Relaxed structures from a DFT study of interstitial Pd in HfSiO4 (I41/amd)

They can include metastable forms and reference structures, such as a clean host or a free molecule. Learned potentials proposed many of the starting structures, and made any amorphous part.

A periodic cell (Hf16O64PdSi16, charge -1, net moment 1 μB), relaxed in HSE06 with forces of up to 0.11 eV/Å left:
97
Lattice="6.5812 -6.5812 5.9708 6.5812 6.5812 5.9708 -6.5812 -6.5812 5.9708" pbc="T T T"
O 1.207 -1.712 2.644
O -1.305 -2.149 2.787
Si -0.034 -1.655 3.709
Hf 3.296 1.626 3.711
O 3.314 -2.873 4.143
O 3.277 -0.452 4.137
O 0.086 -2.846 4.846
O 0.001 -0.45 4.833
Hf 0.037 -4.91 5.215
Si 3.296 -1.662 5.218
O -4.398 -4.854 5.549
O 4.532 -4.986 5.643
O -2.017 -4.941 5.639
O 2.111 -4.902 5.609
O 2.092 1.606 5.63
O 4.514 1.624 5.633
O 2.1 -1.661 6.311
O 4.512 -1.656 6.292
Si 3.305 -4.955 6.709
Si -3.253 -4.94 6.692
Hf 6.582 -1.65 6.721
Hf 0.008 -1.646 6.692
Si 3.298 1.591 6.7
Hf 6.626 4.944 6.694
O 7.128 -6.026 6.946
O 0.041 -6.147 7.136
O 0.027 -3.724 7.141
O 6.596 -3.689 7.115
O 6.591 0.425 7.134
O 6.64 2.836 7.08
O -3.255 -6.161 7.765
O 3.06 -6.182 7.753
O -3.272 -3.736 7.776
O 3.317 -3.749 7.795
O 3.321 0.387 7.78
O 3.239 2.788 7.788
Hf 3.216 -8.341 8.207
Hf -3.306 -8.24 8.199
Pd 5.194 -6.615 8.248
Si 0.024 -4.936 8.213
Si 6.632 -4.928 8.185
Hf 3.299 -1.67 8.208
Si 6.607 1.655 8.192
O 1.173 -8.255 8.612
O -1.236 -8.218 8.624
O -1.217 -1.656 8.602
O 1.22 -1.642 8.618
O 5.373 -1.636 8.642
O 7.801 -1.643 8.632
O -1.202 -4.953 9.274
O 1.222 -4.909 9.306
O 7.83 -4.893 9.303
O 5.394 1.646 9.27
O 7.819 1.654 9.27
O 5.438 -4.562 9.416
Si -0.027 -8.229 9.7
Hf 3.308 -4.922 9.727
Si -0.005 -1.655 9.68
Si 6.594 -1.63 9.712
Hf 3.325 1.635 9.691
Hf 9.898 1.627 9.704
O 3.183 -9.456 10.119
O 3.225 -7.02 10.13
O 3.27 -2.859 10.115
O 9.87 -2.883 10.089
O 9.877 -0.459 10.133
O 3.303 -0.435 10.118
O 0.001 -2.873 10.743
O -0.006 -9.437 10.771
O 0.001 -7.013 10.77
O 6.649 -2.802 10.831
O -0.025 -0.448 10.758
O 6.598 -0.402 10.771
Hf 0.079 -11.515 11.187
Si 3.26 -8.241 11.19
Hf 0.015 -4.934 11.19
Hf 6.595 -4.903 11.187
Si 9.879 -1.692 11.19
Si 3.308 -1.65 11.188
O 4.51 -4.978 11.626
O 2.096 -4.942 11.609
O 4.495 -8.258 12.242
O 2.071 -8.229 12.29
O 11.084 -1.771 12.258
O 2.109 -1.676 12.265
O 4.524 -1.657 12.254
O 8.66 -1.704 12.264
Si 3.299 -4.957 12.697
Hf 6.584 -1.635 12.682
O 6.587 -6.159 13.103
O 6.585 -3.728 13.103
O 3.291 -6.169 13.773
O 3.315 -3.737 13.762
Hf 3.29 -8.248 14.171
Si 6.588 -4.949 14.173
O 7.808 -4.964 15.242
O 5.375 -4.945 15.243

A periodic cell (Hf16O64PdSi16, charge -2), relaxed in HSE06 with forces of up to 0.14 eV/Å left:
97
Lattice="6.5812 -6.5812 5.9708 6.5812 6.5812 5.9708 -6.5812 -6.5812 5.9708" pbc="T T T"
O 1.234 -1.663 2.647
O -1.181 -1.802 2.679
Si 0.037 -1.685 3.741
Hf 3.46 1.619 3.689
O 3.257 -2.835 4.109
O 3.319 -0.433 4.138
O 0.054 -2.878 4.829
O 0.024 -0.444 4.776
Hf 0.027 -4.962 5.237
Si 3.308 -1.65 5.212
O 2.106 -4.961 5.531
O 4.488 -4.765 5.548
O -4.479 -4.938 5.631
O -2.069 -4.914 5.593
O 4.545 1.625 5.629
O 2.123 1.61 5.652
O 2.102 -1.626 6.295
O 4.539 -1.642 6.263
Si -3.254 -4.953 6.694
Hf 0.039 -1.704 6.724
Hf 6.607 -1.639 6.71
Si 3.333 1.59 6.709
Hf 6.61 4.884 6.715
Si 3.186 -5.059 6.789
O -0.218 -6.176 7.058
O 0.139 -3.769 7.126
O 6.662 -3.696 7.119
O 6.642 2.831 7.136
O 6.812 -6.108 7.153
O 6.579 0.399 7.157
Pd 4.625 -6.447 7.719
O 3.298 -3.672 7.736
O -3.248 -6.178 7.755
O -3.199 -3.743 7.773
O 3.352 0.382 7.789
O 3.311 2.778 7.814
O 1.936 -5.704 7.892
Hf -3.284 -8.256 8.194
Hf 3.169 -8.344 8.243
Si 0.343 -5.032 8.195
Si 6.733 -4.864 8.236
Hf 3.324 -1.701 8.206
Si 6.613 1.62 8.213
O 1.141 -8.275 8.6
O -1.247 -8.25 8.645
O -1.173 -1.687 8.615
O 5.408 -1.671 8.612
O 7.834 -1.66 8.633
O 1.243 -1.628 8.661
O -1.049 -5.049 9.241
O 7.949 -4.907 9.289
O 5.545 -4.762 9.35
O 5.394 1.647 9.279
O 7.828 1.614 9.263
Hf 3.232 -4.96 9.596
O 1.189 -4.495 9.566
Si -0.035 -8.228 9.706
Si 6.614 -1.666 9.693
Si 0.016 -1.638 9.72
Hf 3.314 1.605 9.712
Hf 9.914 1.644 9.734
O 3.258 -9.473 10.139
O 3.186 -7.051 10.112
O 3.372 -2.879 10.103
O 9.89 -2.89 10.093
O 3.321 -0.454 10.135
O 9.951 -0.477 10.147
O 6.593 -0.441 10.743
O 0.022 -9.435 10.774
O 0.058 -7.016 10.771
O -0.039 -2.798 10.845
O 6.643 -2.842 10.805
O -0.023 -0.412 10.792
Hf -0.03 -11.495 11.189
Si 3.291 -8.241 11.199
Hf 0.053 -4.906 11.203
Hf 6.633 -4.937 11.192
Si 3.318 -1.689 11.182
Si 9.917 -1.702 11.211
O 4.56 -4.997 11.615
O 2.103 -5.031 11.698
O 4.537 -8.24 12.24
O 11.134 -1.918 12.246
O 2.095 -1.694 12.247
O 2.108 -8.254 12.305
O 4.516 -1.697 12.267
O 8.68 -1.684 12.273
Si 3.358 -4.988 12.694
Hf 6.572 -1.622 12.664
O 6.632 -6.189 13.105
O 6.613 -3.745 13.095
O 3.375 -6.191 13.792
O 3.343 -3.752 13.756
Hf 3.327 -8.247 14.193
Si 6.623 -4.962 14.163
O 5.412 -4.949 15.231
O 7.823 -4.955 15.254

A periodic cell (Hf16O64PdSi16, charge -3, net moment 1 μB), relaxed in HSE06 with forces of up to 0.14 eV/Å left:
97
Lattice="6.5812 -6.5812 5.9708 6.5812 6.5812 5.9708 -6.5812 -6.5812 5.9708" pbc="T T T"
O -1.208 -1.853 2.735
O 1.223 -1.66 2.66
Si 0.029 -1.695 3.75
Hf 3.465 1.62 3.686
O 3.24 -2.833 4.105
O 3.308 -0.432 4.131
O 0.075 -2.882 4.849
O 0.021 -0.447 4.783
Hf 0.035 -4.966 5.244
Si 3.304 -1.649 5.206
O 2.116 -4.98 5.534
O 4.487 -4.716 5.537
O -4.468 -4.921 5.621
O -2.059 -4.914 5.602
O 4.537 1.589 5.618
O 2.12 1.616 5.663
O 2.102 -1.616 6.292
O 4.539 -1.64 6.254
O 4.465 4.418 6.273
Si -3.251 -4.949 6.691
Hf 0.041 -1.704 6.728
Hf 6.609 -1.629 6.699
Si 3.336 1.588 6.712
Hf 6.546 4.908 6.72
Si 3.209 -5.072 6.792
O -0.204 -6.176 7.066
O 0.155 -3.771 7.133
O 6.66 -3.663 7.133
O 6.595 2.809 7.138
O 6.894 -6.051 7.159
O 6.567 0.385 7.169
Pd 4.69 -6.453 7.643
O 3.289 -3.661 7.72
O -3.238 -6.166 7.761
O -3.201 -3.735 7.761
O 3.356 0.373 7.785
O 3.281 2.753 7.842
O 1.957 -5.709 7.895
Hf -3.306 -8.252 8.18
Hf 3.208 -8.343 8.202
Si 0.359 -5.034 8.204
Si 6.745 -4.84 8.243
Hf 3.326 -1.699 8.21
Si 6.6 1.615 8.217
O -1.249 -8.251 8.648
O 1.153 -8.27 8.595
O -1.173 -1.69 8.604
O 5.405 -1.672 8.614
O 7.833 -1.642 8.632
O 1.242 -1.626 8.656
O -1.046 -5.04 9.237
O 7.951 -4.884 9.311
O 5.393 1.634 9.298
O 7.824 1.612 9.264
O 5.552 -4.756 9.358
Hf 3.259 -4.958 9.564
O 1.201 -4.505 9.574
Si -0.025 -8.227 9.7
Si 6.612 -1.662 9.693
Si 0.013 -1.633 9.715
Hf 3.311 1.612 9.716
Hf 9.917 1.642 9.739
O 3.254 -9.469 10.14
O 3.217 -7.039 10.095
O 3.371 -2.867 10.102
O 9.842 -2.893 10.054
O 3.327 -0.446 10.132
O 9.98 -0.493 10.161
O 6.587 -0.439 10.743
O 0.033 -9.434 10.77
O 0.058 -7.012 10.766
O -0.053 -2.795 10.828
O 6.643 -2.839 10.805
O -0.035 -0.393 10.762
Hf -0.031 -11.503 11.206
Si 3.299 -8.229 11.184
Hf 0.055 -4.886 11.214
Hf 6.633 -4.934 11.196
Si 3.314 -1.677 11.187
Si 9.905 -1.738 11.212
O 4.557 -4.991 11.624
O 2.082 -5.044 11.733
O 4.541 -8.237 12.233
O 2.114 -8.233 12.295
O 2.109 -1.65 12.257
O 4.524 -1.696 12.262
O 8.652 -1.666 12.257
Si 3.351 -4.986 12.699
Hf 6.572 -1.621 12.673
O 6.631 -6.188 13.11
O 6.614 -3.746 13.098
O 3.383 -6.188 13.802
O 3.342 -3.749 13.76
Hf 3.325 -8.244 14.191
Si 6.62 -4.962 14.169
O 5.405 -4.94 15.228
O 7.817 -4.962 15.261

A periodic cell (Hf16O64PdSi16, charge -4), relaxed in HSE06 with forces of up to 0.12 eV/Å left:
97
Lattice="6.5812 -6.5812 5.9708 6.5812 6.5812 5.9708 -6.5812 -6.5812 5.9708" pbc="T T T"
O 1.229 -1.851 2.677
O -1.201 -1.638 2.655
Hf 3.238 1.669 3.604
Si 0.022 -1.679 3.732
O 3.243 -2.778 4.082
O 3.322 -0.394 4.113
O -0.006 -2.874 4.838
O 0.047 -0.46 4.791
Si 3.291 -1.612 5.197
Hf 0.111 -4.961 5.292
O 4.512 -4.505 5.357
O -2.024 -4.97 5.549
O -4.372 -4.644 5.505
O 2.084 1.61 5.647
O 2.253 -5.007 5.662
O 4.541 1.581 5.775
O 2.084 -1.673 6.289
O 4.499 -1.615 6.279
Si 3.651 -5.032 6.703
Hf -0.004 -1.686 6.723
Hf 6.588 -1.658 6.714
Si 3.272 1.609 6.739
Hf 6.515 4.92 6.726
Si -3.178 -5.037 6.767
O 5.294 -5.75 7.015
O 0.193 -6.181 7.095
O -0.119 -3.771 7.147
O 6.595 2.845 7.141
O 6.554 -3.655 7.181
O 6.653 0.408 7.163
Pd -4.937 -6.363 7.462
O -3.263 -3.655 7.744
O 3.098 -6.181 7.829
O 3.41 -3.771 7.778
O 3.244 0.386 7.811
O 3.251 2.843 7.803
O -2.003 -5.752 7.911
Hf -3.223 -8.242 8.2
Hf 3.284 -8.211 8.214
Si -0.36 -5.032 8.222
Si 6.469 -5.037 8.158
Hf 3.295 -1.686 8.201
Si 6.603 1.633 8.221
O -1.162 -8.288 8.624
O 1.242 -8.258 8.646
O 1.207 -1.673 8.636
O -1.208 -1.615 8.646
O 5.356 -1.613 8.626
O 7.791 -1.636 8.642
O 1.038 -5.007 9.262
O 5.375 1.634 9.25
O 7.803 1.664 9.318
O 5.315 -4.969 9.377
O 7.663 -4.644 9.42
Hf 3.18 -4.961 9.634
O -1.222 -4.504 9.567
Si 0.033 -8.234 9.714
Si 0 -1.612 9.728
Si 6.567 -1.641 9.7
Hf 3.303 1.668 9.735
Hf 9.9 1.693 9.699
O 3.388 -9.378 10.07
O 3.273 -6.996 10.142
O 3.297 -2.874 10.087
O 9.813 -2.839 10.099
O 3.244 -0.46 10.133
O 9.915 -0.423 10.133
O 0.059 -9.42 10.796
O -0.043 -7.004 10.762
O 0.049 -2.778 10.843
O 6.485 -2.797 10.825
O -0.031 -0.394 10.812
O 6.599 -0.415 10.753
Si 3.305 -8.222 11.196
Hf -0.027 -4.889 11.195
Hf 6.568 -4.914 11.161
Si 3.269 -1.679 11.193
Si 9.839 -1.653 11.182
Hf 0.052 -11.493 11.321
O 2.069 -4.918 11.578
O 4.496 -4.948 11.646
O 2.062 -1.85 12.248
O 2.081 -8.217 12.253
O 4.517 -8.194 12.27
O 8.631 -1.677 12.25
O 11.034 -1.706 12.272
O 4.492 -1.638 12.269
Si 3.269 -4.948 12.675
Hf 6.588 -1.63 12.683
O 6.628 -6.195 13.084
O 6.621 -3.738 13.093
O 3.219 -6.174 13.732
O 3.277 -3.736 13.755
Hf 3.285 -8.239 14.18
Si 6.6 -4.972 14.156
O 5.331 -5 15.12
O 7.788 -4.971 15.248

A periodic cell (Hf16O64PdSi16, charge +4), relaxed in DD-RSH-CAM with forces of up to 0.20 eV/Å left:
97
Lattice="6.5812 -6.5812 5.9708 6.5812 6.5812 5.9708 -6.5812 -6.5812 5.9708" pbc="T T T"
O -1.173 -1.691 2.623
O 1.279 -1.415 2.655
Si -0.013 -1.569 3.737
Hf 3.425 1.697 3.797
O 3.343 -0.44 4.121
O 3.333 -2.855 4.179
O 0.084 -2.803 4.755
O -0.024 -0.36 4.791
Hf 0.035 -4.911 5.191
Si 3.303 -1.616 5.242
O -2.094 -4.833 5.526
O 2.077 1.649 5.543
O 4.457 -4.957 5.632
O 4.504 1.683 5.633
O 2.071 -4.933 5.653
O -4.582 -5.094 6.104
O 2.089 -1.617 6.297
O 4.504 -1.614 6.309
Hf 6.356 4.767 6.599
Si 3.265 -4.922 6.737
Si -3.077 -4.82 6.737
Hf 0.007 -1.635 6.723
Hf 6.58 -1.614 6.729
Si 3.255 1.662 6.664
O -0.04 -6.122 7.113
O -0.008 -3.718 7.113
O 6.393 -3.72 7.067
O 6.599 0.442 7.115
O 6.636 2.838 7.112
O 6.336 -6.181 7.184
Pd -4.936 -6.427 7.462
O -3.045 -6.181 7.74
O 3.268 0.467 7.749
O 3.259 2.866 7.743
O 3.331 -6.122 7.812
O 3.299 -3.718 7.811
O -3.102 -3.72 7.858
Hf 3.267 -8.195 8.228
Si 0.026 -4.922 8.188
Si 6.369 -4.82 8.188
Hf 3.284 -1.635 8.202
Si 6.614 1.63 8.19
Hf -3.065 -8.395 8.326
O -1.122 -8.257 8.648
O 1.243 -8.184 8.619
O 5.357 -1.652 8.645
O 7.769 -1.681 8.613
O -1.213 -1.614 8.616
O 1.202 -1.617 8.628
O 7.874 -5.094 8.82
O 5.398 1.669 9.23
O -1.165 -4.957 9.293
O 1.22 -4.933 9.272
O 7.794 1.643 9.285
O 5.386 -4.832 9.399
Hf 3.367 1.672 9.55
Si 0.086 -8.222 9.722
Hf 3.256 -4.911 9.734
Si 6.573 -1.651 9.704
Si -0.012 -1.616 9.683
Hf 9.839 1.605 9.725
O 3.248 -9.451 10.116
O 3.313 -7.019 10.121
O 9.818 -2.851 10.119
O 3.315 -0.36 10.134
O 9.839 -0.442 10.11
O 3.207 -2.803 10.17
O -0.042 -2.855 10.746
O 0.054 -9.432 10.776
O 0.033 -7.023 10.786
O 6.624 -2.869 10.78
O -0.052 -0.44 10.804
O 6.56 -0.438 10.774
Hf -0.134 -11.465 11.128
Si 3.299 -8.233 11.191
Hf 0.033 -4.976 11.171
Si 3.304 -1.569 11.188
Si 9.786 -1.64 11.173
Hf 6.506 -4.909 11.345
O 2.078 -4.939 11.611
O 4.475 -4.913 11.665
O 10.994 -1.675 12.248
O 2.103 -8.262 12.283
O 4.515 -8.233 12.251
O 4.464 -1.691 12.302
O 8.629 -1.603 12.276
O 2.012 -1.415 12.27
Si 3.258 -4.951 12.706
Hf 6.605 -1.613 12.668
O 6.604 -6.114 13.146
O 6.613 -3.715 13.152
O 3.274 -6.14 13.781
O 3.236 -3.743 13.783
Hf 3.292 -8.195 14.166
Si 6.617 -4.919 14.231
O 5.368 -4.898 15.262
O 7.795 -4.932 15.352

A periodic cell (Hf16O64PdSi16, charge +3, net moment 1 μB), relaxed in DD-RSH-CAM with forces of up to 0.21 eV/Å left:
97
Lattice="6.5812 -6.5812 5.9708 6.5812 6.5812 5.9708 -6.5812 -6.5812 5.9708" pbc="T T T"
O -1.195 -1.704 2.641
O 1.235 -1.536 2.652
Si -0.013 -1.609 3.738
Hf 3.388 1.702 3.789
O 3.311 -0.435 4.105
O 3.324 -2.851 4.162
O 0.053 -2.823 4.786
O -0.023 -0.386 4.785
Hf 0.044 -4.92 5.199
Si 3.295 -1.615 5.224
O -2.05 -4.824 5.538
O 2.084 -4.933 5.646
O 4.474 -4.945 5.632
O 2.081 1.649 5.575
O 4.496 1.669 5.637
O -4.529 -4.987 5.927
O 2.086 -1.617 6.289
O 4.498 -1.606 6.294
Hf 6.412 4.784 6.645
Si 3.278 -4.925 6.73
Si -3.098 -4.794 6.7
Hf 0.006 -1.641 6.727
Hf 6.578 -1.614 6.72
Si 3.264 1.657 6.688
O -0.027 -6.125 7.12
O -0.003 -3.718 7.127
O 6.431 -3.707 7.081
O 6.597 0.438 7.115
O 6.614 2.827 7.115
O 6.329 -6.147 7.209
Pd -4.934 -6.365 7.463
O -3.036 -6.144 7.716
O 3.318 -6.125 7.807
O -3.139 -3.706 7.843
O 3.295 -3.718 7.798
O 3.271 0.46 7.769
O 3.265 2.86 7.766
Hf 3.27 -8.204 8.222
Si 0.014 -4.925 8.196
Si 6.388 -4.795 8.222
Hf 3.287 -1.64 8.199
Si 6.603 1.623 8.196
Hf -3.124 -8.377 8.28
O -1.15 -8.249 8.635
O 1.228 -8.195 8.618
O 7.777 -1.664 8.615
O -1.208 -1.607 8.63
O 1.206 -1.617 8.636
O 5.365 -1.648 8.636
O 7.824 -4.993 8.987
O 5.389 1.651 9.239
O -1.182 -4.946 9.294
O 1.207 -4.933 9.28
O 7.794 1.645 9.281
O 5.344 -4.825 9.387
Hf 3.345 1.66 9.599
Si 0.055 -8.217 9.709
Hf 3.248 -4.917 9.724
Si -0.004 -1.615 9.7
Si 6.579 -1.648 9.701
Hf 9.852 1.616 9.726
O 3.251 -9.446 10.123
O 3.303 -7.02 10.121
O 3.235 -2.822 10.142
O 9.837 -2.845 10.128
O 3.314 -0.386 10.14
O 9.853 -0.436 10.12
O 0.035 -9.425 10.769
O 0.02 -7.018 10.777
O -0.032 -2.85 10.762
O 6.622 -2.867 10.771
O -0.02 -0.435 10.819
O 6.568 -0.439 10.774
Hf -0.096 -11.462 11.137
Si 3.293 -8.228 11.194
Hf 0.018 -4.963 11.173
Si 3.304 -1.607 11.189
Si 9.817 -1.636 11.186
Hf 6.528 -4.92 11.295
O 2.078 -4.937 11.614
O 4.482 -4.931 11.657
O 2.096 -8.244 12.281
O 4.506 -8.228 12.261
O 4.486 -1.704 12.286
O 11.023 -1.668 12.26
O 8.643 -1.613 12.277
O 2.055 -1.527 12.275
Si 3.269 -4.958 12.7
Hf 6.603 -1.622 12.668
O 6.599 -6.121 13.126
O 6.606 -3.722 13.13
O 3.276 -6.142 13.781
O 3.258 -3.754 13.781
Hf 3.292 -8.196 14.182
Si 6.608 -4.924 14.208
O 5.376 -4.911 15.259
O 7.791 -4.931 15.32

A periodic cell (Hf16O64PdSi16, charge +2), relaxed in DD-RSH-CAM:
97
Lattice="6.5812 -6.5812 5.9708 6.5812 6.5812 5.9708 -6.5812 -6.5812 5.9708" pbc="T T T"
Pd 1.671 0.237 1.59
O 1.2 -1.85 2.683
O -1.214 -1.711 2.659
Si -0.009 -1.702 3.745
Hf 3.384 1.688 3.773
O 3.282 -0.452 4.109
O 3.341 -2.865 4.182
O 0.01 -0.436 4.757
O -0.017 -2.865 4.854
Hf 0.036 -4.949 5.218
Si 3.289 -1.629 5.235
O 4.495 -4.945 5.642
O -4.428 -4.845 5.634
O -2.01 -4.841 5.579
O 2.074 1.638 5.584
O 4.482 1.647 5.64
O 2.098 -4.936 5.656
O 2.08 -1.64 6.299
O 4.494 -1.606 6.305
Si 3.298 -4.926 6.736
Si -3.158 -4.796 6.659
Hf -0.003 -1.669 6.732
Hf 6.577 -1.631 6.717
Si 3.255 1.647 6.703
Hf 6.448 4.786 6.709
O -0.009 -6.148 7.139
O 6.481 -3.725 7.081
O 6.591 0.415 7.134
O 6.568 2.793 7.112
O 6.33 -6.168 7.23
O 0.015 -3.735 7.16
O -3.01 -6.099 7.733
O 3.316 -6.127 7.813
O -3.214 -3.7 7.815
O 3.301 -3.719 7.81
O 3.258 0.449 7.781
O 3.256 2.855 7.774
Hf 3.273 -8.212 8.23
Si 0.015 -4.945 8.214
Si 6.391 -4.827 8.212
Hf 3.282 -1.629 8.217
Si 6.586 1.605 8.215
Hf -3.186 -8.374 8.285
O -1.175 -8.258 8.637
O 1.215 -8.215 8.624
O 5.364 -1.678 8.643
O 7.777 -1.674 8.622
O 1.201 -1.624 8.644
O -1.209 -1.635 8.651
O 7.817 -5.006 9.02
O 1.206 -4.951 9.3
O -1.18 -4.935 9.312
O 5.379 1.631 9.263
O 7.789 1.628 9.291
O 5.343 -4.827 9.381
Si 0.031 -8.227 9.707
Hf 3.246 -4.916 9.736
Si 6.579 -1.673 9.707
Si -0.001 -1.629 9.721
Hf 9.859 1.612 9.735
Hf 3.308 1.677 9.665
O 3.288 -9.406 10.106
O 3.29 -6.998 10.132
O 9.849 -2.856 10.132
O 3.323 -0.398 10.139
O 9.856 -0.448 10.132
O 3.207 -2.822 10.175
O 0.015 -9.433 10.768
O 0.004 -7.027 10.778
O -0.006 -2.854 10.792
O 6.624 -2.893 10.772
O 6.567 -0.47 10.786
O -0.008 -0.441 10.826
Hf -0.037 -11.483 11.129
Si 3.292 -8.211 11.198
Hf 0.008 -4.97 11.196
Si 9.831 -1.65 11.2
Si 3.293 -1.595 11.21
Hf 6.535 -4.961 11.269
O 2.072 -4.938 11.635
O 4.48 -4.949 11.653
O 2.086 -8.232 12.274
O 4.496 -8.213 12.277
O 4.479 -1.707 12.295
O 11.038 -1.676 12.273
O 8.646 -1.632 12.281
O 2.062 -1.454 12.32
Si 3.273 -4.966 12.708
Hf 6.591 -1.648 12.68
O 6.572 -6.146 13.105
O 6.578 -3.745 13.112
O 3.275 -6.152 13.788
O 3.278 -3.763 13.786
Hf 3.288 -8.206 14.184
Si 6.579 -4.947 14.186
O 5.37 -4.939 15.261
O 7.773 -4.946 15.269

A periodic cell (Hf16O64PdSi16, charge +1, net moment 1 μB), relaxed in DD-RSH-CAM with forces of up to 0.16 eV/Å left:
97
Lattice="6.5812 -6.5812 5.9708 6.5812 6.5812 5.9708 -6.5812 -6.5812 5.9708" pbc="T T T"
O -1.208 -1.686 2.652
O 1.207 -1.737 2.663
Si -0.007 -1.66 3.736
Hf 3.334 1.682 3.759
O 3.275 -0.433 4.105
O 3.322 -2.844 4.152
O 0.003 -2.843 4.825
O -0.005 -0.422 4.773
Hf 0.036 -4.922 5.207
Si 3.288 -1.619 5.216
O 2.09 -4.931 5.636
O 4.476 -4.905 5.611
O -2.012 -4.824 5.573
O 2.088 1.647 5.622
O 4.488 1.645 5.635
O -4.425 -4.874 5.665
O 2.084 -1.627 6.29
O 4.495 -1.605 6.286
Si 3.29 -4.923 6.716
Si -3.138 -4.82 6.686
Hf -0.001 -1.636 6.716
Hf 6.582 -1.62 6.712
Si 3.279 1.649 6.714
Hf 6.496 4.836 6.695
O -0.002 -6.127 7.134
O 0.003 -3.713 7.147
O 6.533 -3.693 7.111
O 6.597 0.435 7.124
O 6.556 2.823 7.109
O 6.231 -6.086 7.181
Pd -4.937 -6.33 7.455
O -2.942 -6.086 7.743
O 3.293 -6.128 7.79
O -3.241 -3.692 7.815
O 3.288 -3.714 7.778
O 3.281 0.451 7.794
O 3.279 2.856 7.785
Hf -3.204 -8.327 8.23
Hf 3.283 -8.214 8.221
Si 0.001 -4.923 8.209
Si 6.431 -4.822 8.24
Hf 3.292 -1.637 8.208
Si 6.585 1.631 8.201
O -1.178 -8.248 8.629
O 1.219 -8.21 8.623
O -1.204 -1.605 8.639
O 1.207 -1.628 8.636
O 5.375 -1.635 8.625
O 7.786 -1.64 8.627
O -1.186 -4.905 9.313
O 1.201 -4.93 9.288
O 7.715 -4.873 9.264
O 5.381 1.639 9.258
O 7.794 1.661 9.27
O 5.304 -4.824 9.352
Si 0.026 -8.222 9.7
Hf 3.256 -4.924 9.719
Si 0.003 -1.619 9.71
Si 6.58 -1.633 9.703
Hf 9.868 1.638 9.709
Hf 3.307 1.661 9.684
O 3.285 -9.414 10.109
O 3.291 -7.006 10.122
O 3.291 -2.844 10.098
O 9.86 -2.843 10.126
O 9.866 -0.434 10.128
O 3.294 -0.422 10.152
O 0.012 -9.425 10.77
O 0.007 -7.014 10.767
O -0.033 -2.844 10.773
O 6.587 -2.832 10.788
O 0.016 -0.434 10.82
O 6.582 -0.425 10.774
Hf -0.044 -11.479 11.166
Si 3.292 -8.215 11.193
Hf 0.006 -4.945 11.185
Hf 6.564 -4.92 11.213
Si 3.298 -1.662 11.188
Si 9.846 -1.64 11.196
O 2.078 -4.921 11.626
O 4.491 -4.942 11.637
O 2.086 -8.221 12.268
O 4.497 -8.216 12.27
O 2.085 -1.747 12.26
O 4.499 -1.684 12.272
O 11.05 -1.667 12.268
O 8.653 -1.628 12.273
Si 3.287 -4.951 12.694
Hf 6.588 -1.632 12.678
O 6.592 -6.131 13.103
O 6.594 -3.725 13.111
O 3.275 -6.146 13.772
O 3.316 -3.758 13.786
Hf 3.291 -8.2 14.181
Si 6.594 -4.931 14.182
O 5.384 -4.936 15.261
O 7.785 -4.934 15.275

A periodic cell (Hf16O64PdSi16), relaxed in DD-RSH-CAM with forces of up to 0.14 eV/Å left:
97
Lattice="6.5812 -6.5812 5.9708 6.5812 6.5812 5.9708 -6.5812 -6.5812 5.9708" pbc="T T T"
O 1.203 -1.852 2.684
O -1.201 -1.66 2.65
Si -0.005 -1.678 3.737
Hf 3.309 1.676 3.738
O 3.27 -0.434 4.121
O 3.323 -2.844 4.158
O -0.03 -2.849 4.842
O 0.017 -0.436 4.772
Hf 0.012 -4.927 5.222
Si 3.29 -1.624 5.22
O -2.045 -4.865 5.599
O 2.08 -4.926 5.639
O 4.472 -4.89 5.606
O -4.422 -4.76 5.557
O 2.084 1.643 5.647
O 4.486 1.637 5.633
O 2.083 -1.635 6.291
O 4.497 -1.609 6.291
Si 3.289 -4.92 6.709
Si -3.227 -4.85 6.686
Hf -0.002 -1.635 6.719
Hf 6.585 -1.627 6.715
Si 3.286 1.647 6.718
Hf 6.517 4.856 6.694
O 0.005 -6.127 7.144
O 6.203 -6.058 7.143
O -0.002 -3.714 7.149
O 6.569 -3.686 7.128
O 6.595 0.434 7.131
O 6.539 2.819 7.108
Pd -4.929 -6.425 7.451
O -2.906 -6.052 7.786
O 3.287 -6.127 7.782
O -3.277 -3.684 7.796
O 3.292 -3.714 7.775
O 3.292 0.445 7.796
O 3.289 2.859 7.784
Hf -3.228 -8.306 8.232
Hf 3.293 -8.209 8.207
Si 0.003 -4.92 8.217
Si 6.519 -4.852 8.239
Hf 3.293 -1.636 8.207
Si 6.583 1.635 8.206
O -1.179 -8.241 8.629
O 1.22 -8.215 8.628
O -1.206 -1.61 8.633
O 1.208 -1.636 8.634
O 5.375 -1.624 8.628
O 7.785 -1.633 8.636
O -1.179 -4.89 9.32
O 1.212 -4.925 9.287
O 5.337 -4.864 9.325
O 5.384 1.644 9.273
O 7.793 1.662 9.273
O 7.715 -4.771 9.365
Si 0.021 -8.221 9.702
Hf 3.281 -4.925 9.701
Si 0 -1.624 9.705
Si 6.576 -1.626 9.707
Hf 9.873 1.645 9.711
Hf 3.3 1.672 9.69
O 3.319 -9.389 10.088
O 3.291 -6.997 10.119
O 3.321 -2.849 10.084
O 9.869 -2.841 10.124
O 9.865 -0.431 10.127
O 3.271 -0.434 10.155
O 0.003 -9.422 10.773
O 0.007 -7.013 10.769
O -0.033 -2.844 10.767
O 6.554 -2.81 10.806
O 0.022 -0.434 10.804
O 6.58 -0.416 10.776
Hf -0.019 -11.488 11.188
Si 3.296 -8.206 11.188
Hf 0 -4.935 11.187
Hf 6.572 -4.909 11.204
Si 3.295 -1.677 11.189
Si 9.85 -1.64 11.194
O 2.08 -4.919 11.622
O 4.488 -4.937 11.622
O 2.085 -1.856 12.24
O 2.087 -8.213 12.259
O 4.496 -8.205 12.269
O 4.491 -1.657 12.277
O 11.051 -1.66 12.266
O 8.651 -1.633 12.268
Si 3.289 -4.945 12.69
Hf 6.58 -1.629 12.685
O 6.58 -6.136 13.099
O 6.582 -3.722 13.111
O 3.278 -6.146 13.765
O 3.333 -3.762 13.789
Hf 3.286 -8.207 14.185
Si 6.586 -4.935 14.177
O 7.787 -4.938 15.248
O 5.387 -4.942 15.263
